Computed values

HSE06@PBE gives boron incorporated on the beryllium sublattice in BeBr2 [P3121, no. 152] (1 in every 9 substituted) (remark: doubtful) a calculated largest energy gap near the Fermi level of 2.642 eV.
DFT (PBE) predicts that a neutral potassium vacancy defect in KO3RbSn2 [R-3m, no. 166] (28-atom simulation cell) has a calculated largest energy gap near the Fermi level of 1.532 eV and a calculated energy gap between occupied and unoccupied states of 0.000 eV.
mBJ predicts that a neutral germanium-on-carbon antisite defect (next to 3 C and 1 Ge) in C7Ge [P-43m, no. 215] (64-atom simulation cell) has a calculated largest energy gap near the Fermi level of 2.235 eV and a calculated energy gap between occupied and unoccupied states of 2.235 eV.
r2SCAN meta-GGA predicts that Ga6P5As [P3m1] has a calculated largest energy gap near the Fermi level of 1.420 eV and a calculated energy gap between occupied and unoccupied states of 1.420 eV.
DFT (PBEsol) gives a neutral silver-on-gold antisite defect in AgAuO [Cmme, no. 67] (24-atom simulation cell) a calculated largest energy gap near the Fermi level of 0.369 eV and a calculated energy gap between occupied and unoccupied states of 0.369 eV.
B3LYP gives ordered Ge0.5Si0.5O2 [P-421m, no. 113] a calculated largest energy gap near the Fermi level of 5.178 eV and a calculated energy gap between occupied and unoccupied states of 5.178 eV.
When BaCu2Se2 (Pnma) is measured, the optical gap is 1.8 eV (roughly, at room temperature, by optical transmission and diffuse reflectance, on a polycrystal). PBE+D3 predicts that bromine incorporated on the selenium sublattice in BaCu2Se2 [I4/mmm, no. 139] (1 in every 10 substituted) has a calculated largest energy gap near the Fermi level of 0.746 eV and a calculated energy gap between occupied and unoccupied states of 0.000 eV.
In the lab, undoped PbSe0.5Te0.5 (alloy, Fm-3m) shows a band gap of 0.3 eV (300 K, optical gap). DFT (PBEsol) predicts that cadmium incorporated on the lead sublattice in ordered PbSe0.5Te0.5 [R-3m, no. 166] (1 in every 14 substituted) has a calculated largest energy gap near the Fermi level of 0.648 eV and a calculated energy gap between occupied and unoccupied states of 0.648 eV.